* CSe2 (Pnma), at 4 GPa: HLE17 calculated smallest direct gap 1.968 eV
* Sn3Mg2Se2Te3 (Immm), +1.5% biaxial strain in the (001) plane: DFT-HSE06 calculated smallest direct gap 0.817 eV, energy relative to the unstrained cell 3.620 meV/atom, mean in-plane stress, positive in tension 1.417 GPa
* LiLuTe2 (R-3m): rSCAN calculated smallest direct gap 2.676 eV
* Zn₄SSe₂Te (R3m): mBJ calculated smallest direct gap 1.733 eV
* C₇H₈O₂Te (P1̄): r2SCAN+D3(BJ)-ATM calculated smallest direct gap 2.262 eV
* Na₂ThSb₂ (sodium thorium antimonide) (P3̄m1), +1.5% shear strain between [1-100] and [11-20]: DFT-r2SCAN (remark: doubtful: the k-points may have missed a band edge, or a crossing of bands) calculated smallest direct gap 1.471 eV
* B₂PAs (I4̄2d), +1.6% uniaxial strain along [001], other dimensions held: DFT-HSE06 calculated smallest direct gap 2.189 eV, hole mass (harmonic mean over directions) 0.258 m_e, energy relative to the unstrained cell 3.196 meV/atom, uniaxial stress, positive in tension 5.202 GPa
* ZnO (P3m1): M08-HX calculated smallest direct gap 5.903 eV, median energy of the optical transitions 14.77 eV; vs measured: ZnO (wurtzite, P63mc): band gap 3.2 eV
* Cd₂BiSbO₆ (R3̄): DFT-HSE06 calculated smallest direct gap 3.094 eV, median energy of the optical transitions 7.774 eV
* ScSiSe₃ (R3̄), +3% biaxial strain in the (0001) plane: HSE06+D3 calculated smallest direct gap 2.246 eV, energy relative to the unstrained cell 16.03 meV/atom, mean in-plane stress, positive in tension 3.370 GPa
* Ca₂SiS₄ (P2₁/m), on the lattice of Sr2SiS4: DFT-PBEsol calculated smallest direct gap 2.719 eV
* stannite Cu₂ZnGeSe₄, -1% biaxial strain in the (100) plane: DFT-HSE06 calculated smallest direct gap 0.868 eV, energy relative to the unstrained cell 1.117 meV/atom, mean in-plane stress, positive in tension -0.815 GPa; vs measured: unstrained Cu2ZnGeSe4 (I-4): band gap 1.38 eV (powder, diffuse reflectance)
* MgCd2HgS4 (P3m1): PBEsol+D3 calculated smallest direct gap 1.036 eV
* In4SiS4 (Cc), +1% uniaxial strain along [010]: GW (G0W0 from PBEsol) calculated smallest direct gap 0.966 eV
* C₁₀H₉NO₂ (P2₁), at 2 GPa: PBEsol+D3(BJ) calculated smallest direct gap 2.781 eV
* KC₂N₂I (C2/m), +2% uniaxial strain along [010], other dimensions held: DFT-HSE06 calculated smallest direct gap 6.088 eV